Calculations on Ta2Nb2In intermetallic [I4/mmm] with a learned potential, on a structure that the potential relaxed and DFT didn't yield a mean atomic volume of the structure optimised with a machine-learned potential and not with DFT of 18.46 Å3/atom, an energy of formation ΔE_f from a machine-learned interatomic potential at the geometry optimized with that potential rather than DFT of -0.039 eV per atom and a machine-learned force field energy above the hull of competing phases (MLFF-optimised geometry, not optimised by DFT) of 20 meV per atom.
Calculations on copper scandium zirconium telluride (CuSc3Zr2Te3) [P63/mcm] with a learned potential, on a structure that the potential relaxed and DFT didn't yield a mean atomic volume of the structure optimised with a machine-learned potential and not with DFT of 20.30 Å3/atom, an energy of formation ΔE_f from a machine-learned interatomic potential at the geometry optimized with that potential rather than DFT of -0.766 eV per atom and a machine-learned force field energy above the hull of competing phases (MLFF-optimised geometry, not optimised by DFT) of 151 meV per atom.
Calculations on barium aluminum silicide (BaAlSi5) [Pnma] with a learned potential, on a structure that the potential relaxed and DFT didn't yield a mean atomic volume of the structure optimised with a machine-learned potential and not with DFT of 20.49 Å3/atom, an energy of formation ΔE_f from a machine-learned interatomic potential at the geometry optimized with that potential rather than DFT of -0.168 eV per atom and a machine-learned force field energy above the hull of competing phases (MLFF-optimised geometry, not optimised by DFT) of 54 meV per atom.
With a learned potential, on a structure that the potential relaxed and DFT didn't, we obtain for Sr3N10H8 [Pbam] a mean atomic volume of the structure optimised with a machine-learned potential and not with DFT of 12.81 Å3/atom, an energy of formation ΔE_f from a machine-learned interatomic potential at the geometry optimized with that potential rather than DFT of -0.372 eV per atom and a machine-learned force field energy above the hull of competing phases (MLFF-optimised geometry, not optimised by DFT) of 122 meV per atom.
Calculations on LiB5N4 [Cmmm] with a learned potential, on a structure that the potential relaxed and DFT didn't yield a mean atomic volume of the structure optimised with a machine-learned potential and not with DFT of 9.20 Å3/atom, an energy of formation ΔE_f from a machine-learned interatomic potential at the geometry optimized with that potential rather than DFT of -0.940 eV per atom and a machine-learned force field energy above the hull of competing phases (MLFF-optimised geometry, not optimised by DFT) of 170 meV per atom.
With a learned potential, on a structure that the potential relaxed and DFT didn't, we obtain for yttrium indium telluride (YInTe3) [Cmc21] a mean atomic volume of the structure optimised with a machine-learned potential and not with DFT of 35.44 Å3/atom, an energy of formation ΔE_f from a machine-learned interatomic potential at the geometry optimized with that potential rather than DFT of -0.917 eV per atom and a machine-learned force field energy above the hull of competing phases (MLFF-optimised geometry, not optimised by DFT) of 124 meV per atom.
With a learned potential, on a structure that the potential relaxed and DFT didn't, we obtain for Li4Bi2O [Cmmm] a mean atomic volume of the structure optimised with a machine-learned potential and not with DFT of 17.01 Å3/atom, an energy of formation ΔE_f from a machine-learned interatomic potential at the geometry optimized with that potential rather than DFT of -1.096 eV per atom and a machine-learned force field energy above the hull of competing phases (MLFF-optimised geometry, not optimised by DFT) of 49 meV per atom.
Calculations on NaCa2Zn4N4F [R3m] with a learned potential, on a structure that the potential relaxed and DFT didn't yield a mean atomic volume of the structure optimised with a machine-learned potential and not with DFT of 12.74 Å3/atom, an energy of formation ΔE_f from a machine-learned interatomic potential at the geometry optimized with that potential rather than DFT of -0.850 eV per atom and a machine-learned force field energy above the hull of competing phases (MLFF-optimised geometry, not optimised by DFT) of 69 meV per atom.
With a learned potential, on a structure that the potential relaxed and DFT didn't, we obtain for scandium titanium nitride (Sc2Ti2N3) [Cmmm] a mean atomic volume of the structure optimised with a machine-learned potential and not with DFT of 11.79 Å3/atom, an energy of formation ΔE_f from a machine-learned interatomic potential at the geometry optimized with that potential rather than DFT of -1.739 eV per atom and a machine-learned force field energy above the hull of competing phases (MLFF-optimised geometry, not optimised by DFT) of 47 meV per atom.
Calculations on NaIn2As2 [R-3m] with a learned potential, on a structure that the potential relaxed and DFT didn't yield a mean atomic volume of the structure optimised with a machine-learned potential and not with DFT of 26.54 Å3/atom, an energy of formation ΔE_f from a machine-learned interatomic potential at the geometry optimized with that potential rather than DFT of -0.313 eV per atom and a machine-learned force field energy above the hull of competing phases (MLFF-optimised geometry, not optimised by DFT) of 84 meV per atom.
Calculations on Li6Os8Rh7 [P-3m1] with a learned potential, on a structure that the potential relaxed and DFT didn't yield a mean atomic volume of the structure optimised with a machine-learned potential and not with DFT of 13.60 Å3/atom, an energy of formation ΔE_f from a machine-learned interatomic potential at the geometry optimized with that potential rather than DFT of -0.039 eV per atom and a machine-learned force field energy above the hull of competing phases (MLFF-optimised geometry, not optimised by DFT) of 33 meV per atom.
With a learned potential, on a structure that the potential relaxed and DFT didn't, we obtain for Y4Ta16Bi4Sb5O4 [Cmmm] a mean atomic volume of the structure optimised with a machine-learned potential and not with DFT of 19.50 Å3/atom, an energy of formation ΔE_f from a machine-learned interatomic potential at the geometry optimized with that potential rather than DFT of -0.870 eV per atom and a machine-learned force field energy above the hull of competing phases (MLFF-optimised geometry, not optimised by DFT) of 163 meV per atom.
With a learned potential, on a structure that the potential relaxed and DFT didn't, we obtain for Au2Cd3 intermetallic [P4132] a mean atomic volume of the structure optimised with a machine-learned potential and not with DFT of 18.85 Å3/atom, an energy of formation ΔE_f from a machine-learned interatomic potential at the geometry optimized with that potential rather than DFT of -0.140 eV per atom and a machine-learned force field energy above the hull of competing phases (MLFF-optimised geometry, not optimised by DFT) of 56 meV per atom.
Calculations on Nb3C2Se [P63/mmc] with a learned potential, on a structure that the potential relaxed and DFT didn't yield a mean atomic volume of the structure optimised with a machine-learned potential and not with DFT of 13.32 Å3/atom, an energy of formation ΔE_f from a machine-learned interatomic potential at the geometry optimized with that potential rather than DFT of -0.486 eV per atom and a machine-learned force field energy above the hull of competing phases (MLFF-optimised geometry, not optimised by DFT) of 332 meV per atom.
With a learned potential, on a structure that the potential relaxed and DFT didn't, we obtain for TaWN2 [P-6m2] a mean atomic volume of the structure optimised with a machine-learned potential and not with DFT of 10.38 Å3/atom, an energy of formation ΔE_f from a machine-learned interatomic potential at the geometry optimized with that potential rather than DFT of -0.673 eV per atom and a machine-learned force field energy above the hull of competing phases (MLFF-optimised geometry, not optimised by DFT) of 135 meV per atom.
In experiments on Ga (Cmcm), the volume is 18.63 Å³/atom (220 K, diffraction). With a learned potential, on a structure that the potential relaxed and DFT didn't, we obtain for gallium [Pnnm] a mean atomic volume of the structure optimised with a machine-learned potential and not with DFT of 19.56 Å3/atom, an energy of formation ΔE_f from a machine-learned interatomic potential at the geometry optimized with that potential rather than DFT of 0.070 eV per atom and a machine-learned force field energy above the hull of competing phases (MLFF-optimised geometry, not optimised by DFT) of 70 meV per atom.